{"formula": "K₂WO₂F₄", "sg": "#12", "xc": "PBEsol", "volume [Å3/atom]": 15}
{"formula": "Mg₂Cl₃Br", "sg": "#25", "xc": "HSE06+D3(BJ)", "volume [Å3/atom]": 26}
{"formula": "Na₃TeF", "sg": "#221", "case": "-0.8% biaxial strain in the (001) plane", "xc": "HSE06", "volume [Å3/atom]": 20}
{"formula": "LaScAu₂Ga₂", "sg": "#12", "xc": "r2SCAN", "volume [Å3/atom]": 21}
{"formula": "MgLaAgGe2", "sg": "F222", "xc": "LDA", "volume [Å3/atom]": 20}
{"formula": "RuPdNi2Ge2", "sg": "P4mm", "xc": "HSE06", "volume [Å3/atom]": 13}
{"formula": "CdPbSeTe", "sg": "#156", "case": "at 1.5 GPa", "xc": "HSE06+D3(BJ)", "volume [Å3/atom]": 30}
{"formula": "V₂CuS₄", "sg": "#44", "case": "at 10 GPa", "xc": "HSEsol", "volume [Å3/atom]": 14}
{"formula": "Sn₂Si₃C₄Ge", "sg": "#119", "xc": "PBEsol", "volume [Å3/atom]": 14}
{"formula": "CdTlPSe", "sg": "R3m", "xc": "GAM", "volume [Å3/atom]": 30}
{"formula": "CuBSSe", "sg": "I212121", "xc": "PBEsol", "volume [Å3/atom]": 15}
{"formula": "CuAl₃P₂Se₂", "sg": "#115", "case": "+2% biaxial strain in the (001) plane", "xc": "PBEsol", "volume [Å3/atom]": 21}
{"formula": "TiGe₃C₄", "sg": "#156", "xc": "PET-OMAD-S (machine-learned potential)", "volume [Å3/atom]": 12}
{"formula": "Ti₄Ru₃Al", "sg": "#123", "xc": "HSE06", "volume [Å3/atom]": 15}
{"formula": "ScTaN₂O", "sg": "#26", "xc": "PET-OMat-S (machine-learned potential)", "volume [Å3/atom]": 12}
{"formula": "Mn₂IrIn", "sg": "#216", "xc": "HSE06", "remark": "not the ground state", "volume [Å3/atom]": 16}
{"formula": "La₄SnGe₃", "sg": "#8", "case": "-3% biaxial strain in the (010) plane", "xc": "PBEsol", "volume [Å3/atom]": 26}
{"formula": "AgAlSiS4", "sg": "I-4", "xc": "PBEsol", "volume [Å3/atom]": 21}
{"formula": "MgHg₃ZnTe₅", "sg": "#160", "xc": "r2SCAN", "volume [Å3/atom]": 34}
{"formula": "NbMnFe", "sg": "#74", "xc": "PBEsol", "volume [Å3/atom]": 12}
{"formula": "BaPdSi3", "sg": "Fmm2", "xc": "vdW-DF2", "volume [Å3/atom]": 22}
{"formula": "MgCdZn₂Te₄", "sg": "#111", "xc": "PBEsol", "volume [Å3/atom]": 31}
{"formula": "AlN", "sg": "Fm-3m", "xc": "PBEsol", "volume [Å3/atom]": 8, "measured": "AlN (P63mc): volume 10.43 Å³/atom (diffraction)"}
{"formula": "chalcopyrite AgAlTe₂", "xc": "r2SCAN", "volume [Å3/atom]": 31, "measured": "volume 29.31 Å³/atom (diffraction)"}